Simulation summary

B31 NiSi by r2SCAN-L → volume 12.1 Å³/atom [experimental value: volume 12.09 Å³/atom (diffraction)]
GdC2 (I4/mmm) by r2SCANh → volume 14.5 Å³/atom
CuSO4 (Pnma) by r2SCAN+rVV10 → volume 11.1 Å³/atom [experimental value: volume 11.30 Å³/atom (diffraction)]
KYbSiS4 (P21) by r2SCAN+D4 → volume 24.1 Å³/atom [experimental value: volume 24.10 Å³/atom (298 K, diffraction)]
Heusler Co2TiSi by MACE-MPA-0 (a learned potential that was trained on PBE), at its own relaxed structure and not DFT's → volume 11.6 Å³/atom
LiSrAlF6 (P-31c) by PBE0 → volume 12.8 Å³/atom
YNiSi3 (Cmmm) by revPBE+D3 → volume 15.6 Å³/atom [experimental value: YNiSi3 (Amm2): volume 16.59 Å³/atom (diffraction)]
zircon GdVO4 by AM05 → volume 13.6 Å³/atom [experimental value: volume 13.86 Å³/atom (293 K, diffraction)]
ZrSe3 (P21/m) by optB88-vdW → volume 24.4 Å³/atom [experimental value: volume 23.89 Å³/atom (diffraction)]
LiCu3TiS4 (P-43m) by BEEF-vdW → volume 18.9 Å³/atom
WAl4 (Cm) by vdW-DF-cx → volume 16.0 Å³/atom
B2 RhAl (Pm-3m) by PBE0 → volume 13.1 Å³/atom
celestine (SrSO4) (Pnma) by r2SCAN+rVV10 → volume 12.6 Å³/atom [experimental value: volume 12.79 Å³/atom (diffraction)]
ThOS (P4/nmm) by optB86b-vdW → volume 17.7 Å³/atom [experimental value: volume 17.66 Å³/atom (diffraction)]
jadarite (NaLiHSiB3O8) by hybrid DFT (HSE06) → volume 10.0 Å³/atom [experimental value: volume 9.90 Å³/atom (298 K, diffraction)]
ReB4 (P63/mmc) by HSEsol → volume 7.8 Å³/atom
Li2In2SiS6 (Cc) by DFT (r2SCAN) → volume 22.4 Å³/atom [experimental value: volume 21.87 Å³/atom (296 K, diffraction)]
HfPtSn (F-43m) by DFT (PBE) → volume 21.7 Å³/atom [experimental value: volume 20.94 Å³/atom (diffraction)]
elpasolite Cs2NaBiCl6 by SCAN → volume 31.7 Å³/atom [experimental value: volume 31.87 Å³/atom (298 K, diffraction)]
RhGa3 (P42/mnm) by PET-OMat (a learned potential that was trained on PBE), at its own relaxed structure and not DFT's → volume 18.2 Å³/atom [experimental value: RhGa3 (Cmc21): volume 15.56 Å³/atom (diffraction)]
yuanjiangite (AuSn) by RPBE → volume 24.6 Å³/atom [experimental value: volume 22.35 Å³/atom (diffraction)]
TiBr4 (Pa-3) by r2SCAN+rVV10 → volume 34.0 Å³/atom [experimental value: volume 35.67 Å³/atom (diffraction)]
Heusler Mn2VGa by DFT (PBE) → volume 12.3 Å³/atom [experimental value: volume 14.15 Å³/atom (diffraction)]
Ba2Cu3O4Cl2 (I4/mmm) by r2SCANh → volume 19.3 Å³/atom [experimental value: volume 19.10 Å³/atom (diffraction)]